Simulation summary

Task: estimate the DFT-r2SCAN result for BaSr2Ti3O9 (space group P4/mmm).
Answer: atomic volume 12 A^3/atom

Q: What does DFT-PBE give for TaWSi4 (space group C2/m, monoclinic) (+2.4% biaxial strain in the (010) plane)?
A: The computed energy band gap is 0.0 eV.

In experiments on GeTe (Fm-3m), the volume is 27.27 Å³/atom (diffraction).
Task: estimate the DFT-r2SCAN result for rock-salt GeTe.
Answer: atomic volume 27 A^3/atom

Task: estimate the rev-vdW-DF2 result for PtSeTe (space group P3m1).
Answer: length of lattice vector a 3.940 angstrom, length of lattice vector c 5.046 angstrom, D_calc 9.832 g/cm^3 and ⟨d_NN⟩ 2.625 angstrom

Q: What does RPBE give for a two-dimensional (2D) nanosheet of PtSSe (remark: doubtful)?
A: The electron affinity (EA) is 4.9 eV.

Q: What does DFT-PBEsol give for Zn6S4SeTe (space group P3m1, trigonal)?
A: The length of lattice vector a is 3.902 angstrom, the length of lattice vector c is 19.18 angstrom, the D_calc is 4.773 g/cm^3 and the ⟨d_NN⟩ is 2.351 angstrom.

Q: What does DFT-PBEsol give for Co3NiSi8 (space group Pmmm, orthorhombic)?
A: The N(E) within ~0.4 eV of E_F is 0.276 states/eV per atom.

Task: estimate the BLYP result for vacancy-ordered double perovskite Rb2SnCl6 (space group Fm-3m).
Answer: modulus of rigidity (Hill average) 4.64 GPa, E_VRH 12.04 GPa, elastic tensor component C11 14.75 GPa, elastic tensor component C12 7.41 GPa and elastic tensor component C44 5.43 GPa

Task: estimate the DFT-PBEsol result for CoCu2 (space group I4/mmm) (+2% biaxial strain in the (110) plane).
Answer: strain perpendicular to the (110) plane -3.047 %

Task: estimate the rSCAN result for Sr2Bi (space group I4/mmm).
Answer: computed energy band gap 0.0 eV

Task: estimate the PBE0 result for GaBNP (space group P-6m2, hexagonal) (on the lattice of AlBNP).
Answer: computed minimum direct band gap 1.356 eV

Task: estimate the WC result for hexagonal Na3Sb (remark: without LO-TO splitting).
Answer: highest optical phonon frequency at Γ 205 1/cm

Q: What does DFT-r2SCAN give for InAlBN3 (space group P3m1, trigonal)?
A: The atomic volume is 11 A^3/atom.

Experimentally, HgS (F-43m) has a highest zone-centre phonon of 177 cm⁻¹ (film, optical spectra).
Task: estimate the DFT (LDA) result for beta-HgS (space group F-43m, cubic) (remark: without LO-TO splitting).
Answer: highest optical phonon frequency at Γ 184 1/cm

Q: What does rev-vdW-DF2 give for InSe (space group I4/mcm, tetragonal) (-3% uniaxial strain along [001], other dimensions held)?
A: The strain-induced change in total energy is 5.875 meV/atom and the uniaxial stress (tension positive) is -2.272 GPa.

When GeO2 (P42/mnm) is measured, the volume is 9.21 Å³/atom (diffraction).
Q: What does CHGNet 0.3.0 (machine-learned potential) give for GeO2 (space group C2, monoclinic)?
A: The atomic volume is 20 A^3/atom.